First-principles data

We ran PBEsol on the Y-Ru-Pt compound Y<sub>3</sub>Ru<sub>2</sub>Pt (P4/mmm, tetragonal) (remark: without LO-TO splitting) and found that its highest Γ-point phonon frequency is 220 cm⁻¹. We ran HSE12 on TiRhPdAg (Pmmm) (remark: without LO-TO splitting) and found that its highest Γ-point phonon frequency is 246 cm⁻¹. We ran PBEsol on Li<sub>2</sub>Al<sub>2</sub>Se<sub>3</sub>Te (C2, monoclinic) (remark: without LO-TO splitting) and found that its highest Γ-point phonon frequency is 371 cm⁻¹. When chalcopyrite-type ZnSnP<sub>2</sub> (uniaxial strain ε = +1.6% along [001]) is calculated with r2SCAN (remark: without LO-TO splitting), the highest Γ-point phonon frequency is 353 cm⁻¹. When AuGaSe<sub>2</sub>O<sub>8</sub> (C2/m, monoclinic) is calculated with r²SCAN+D4 (remark: without LO-TO splitting), the highest Γ-point phonon frequency is 933 cm⁻¹. When the Hf-W-Al compound Hf<sub>2</sub>WAl<sub>3</sub> (R-3m, rhombohedral) (uniaxial [0001] strain of +3%, laterally clamped) is calculated with HSE06 (remark: without LO-TO splitting), the highest Γ-point phonon frequency is 481 cm⁻¹. We ran r2SCAN on HgZn3S4 (Cm) (at 0.5 GPa) (remark: without LO-TO splitting) and found that its highest Γ-point phonon frequency is 335 cm⁻¹. We ran r2SCAN on platinum germanide (PtGe) (P3m1, trigonal) (using the SnGe cell parameters) (remark: without LO-TO splitting) and found that its highest Γ-point phonon frequency is 176 cm⁻¹. We ran PBEsol on cadmium tin sulfide (CdSnS<sub>2</sub>) (P4/mmm, tetragonal) (remark: without LO-TO splitting) and found that its highest Γ-point phonon frequency is 199 cm⁻¹. When KCa4Sb3 (P4/mmm) is calculated with HSE06 (remark: without LO-TO splitting), the highest Γ-point phonon frequency is 212 cm⁻¹. When the Hf-Au compound HfAu (P4/nmm, tetragonal) is calculated with PBEsol (remark: without LO-TO splitting), the highest Γ-point phonon frequency is 162 cm⁻¹. Measurements on unstrained MgAl2O4 (cubic spinel, Fd-3m) find a highest zone-centre phonon of 768 cm⁻¹ (single crystal, confocal Raman). We ran r²SCAN+D3(BJ) on normal spinel MgAl<sub>2</sub>O<sub>4</sub> (uniaxial strain ε = -1.2% along [111]) (remark: without LO-TO splitting) and found that its highest Γ-point phonon frequency is 784 cm⁻¹. We ran PET-OMat-S (machine-learned potential) on the Mg-Rh-Al compound Mg<sub>3</sub>Rh<sub>4</sub>Al (P4/mmm, tetragonal) (remark: without LO-TO splitting) and found that its highest Γ-point phonon frequency is 334 cm⁻¹. When VWSi2C4 (P3m1) is calculated with r2SCAN (remark: without LO-TO splitting), the highest Γ-point phonon frequency is 833 cm⁻¹. When Mn2FeZn (F-43m) is calculated with PET-OMat-S (machine-learned potential) (remark: without LO-TO splitting), the highest Γ-point phonon frequency is 276 cm⁻¹. We ran PBEsol on tantalum molybdenum carbide (TaMoC<sub>2</sub>) (P-6, hexagonal) (remark: without LO-TO splitting) and found that its highest Γ-point phonon frequency is 780 cm⁻¹. In experiments on Se (trigonal, P3121), the highest zone-centre phonon is 233 cm⁻¹ (vibrational spectroscopy). When Se (C2/m, monoclinic) is calculated with LDA (remark: without LO-TO splitting), the highest Γ-point phonon frequency is 358 cm⁻¹. When Fe2Ni3Pd (P4/mmm) is calculated with PBEsol (remark: without LO-TO splitting), the highest Γ-point phonon frequency is 295 cm⁻¹. We ran r2SCAN on TaRuAl (Imma) (remark: without LO-TO splitting) and found that its highest Γ-point phonon frequency is 531 cm⁻¹. We ran r2SCAN on CaBiAsO<sub>6</sub> (P312, trigonal) (biaxial ε<sub>∥</sub> = -0.5%, (11-20) plane) (remark: without LO-TO splitting) and found that its highest Γ-point phonon frequency is 667 cm⁻¹. When scandium iridium silicide (ScIrSi<sub>3</sub>) (I4mm, tetragonal) is calculated with HSE06 (remark: without LO-TO splitting), the highest Γ-point phonon frequency is 463 cm⁻¹. When K<sub>2</sub>CdSiO<sub>4</sub> (I-4, tetragonal) is calculated with MACE-MPA-0 (machine-learned potential) (remark: doubtful: it relaxed to a cell whose proportions differ from the given one's by over 8%; without LO-TO splitting), the highest Γ-point phonon frequency is 816 cm⁻¹. When La3AlC (Pm-3m) is calculated with HSE06 (remark: without LO-TO splitting), the highest Γ-point phonon frequency is 143 cm⁻¹. We ran MACE-MPA-0 (machine-learned potential) on TiAg2Au (I4/mmm) (remark: without LO-TO splitting) and found that its highest Γ-point phonon frequency is 199 cm⁻¹. When the Ti-Ag-Ga compound TiAgGa<sub>2</sub> (P4/mmm, tetragonal) is calculated with r2SCAN (remark: without LO-TO splitting), the highest Γ-point phonon frequency is 251 cm⁻¹. We ran HSE06 on NaLiSc2Te4 (I-4) (on the lattice of NaLiGa2Te4) (remark: without LO-TO splitting) and found that its highest Γ-point phonon frequency is 333 cm⁻¹. When CaSnS2 (P4/mmm) (on the lattice of CaSnSe2) is calculated with r2SCAN (remark: without LO-TO splitting), the highest Γ-point phonon frequency is 166 cm⁻¹. We ran HSE06+D3(BJ) on AgNCO (Cmcm, orthorhombic) (remark: without LO-TO splitting) and found that its highest Γ-point phonon frequency is 2252 cm⁻¹. We ran r2SCAN on the Sc-Hf-Rh compound ScHfRh<sub>2</sub> (Fm-3m, cubic) (remark: without LO-TO splitting) and found that its highest Γ-point phonon frequency is 239 cm⁻¹. We ran PBEsol on barium magnesium oxide (BaMg<sub>3</sub>O<sub>4</sub>) (Cmmm, orthorhombic) (remark: without LO-TO splitting) and found that its highest Γ-point phonon frequency is 571 cm⁻¹. When MgMo2O4 (Fd-3m) (at 3 GPa) is calculated with HSE06 (remark: without LO-TO splitting), the highest Γ-point phonon frequency is 781 cm⁻¹. When CdZn<sub>3</sub>SSe<sub>3</sub> (P3m1, trigonal) is calculated with HSE06 (remark: without LO-TO splitting), the highest Γ-point phonon frequency is 313 cm⁻¹.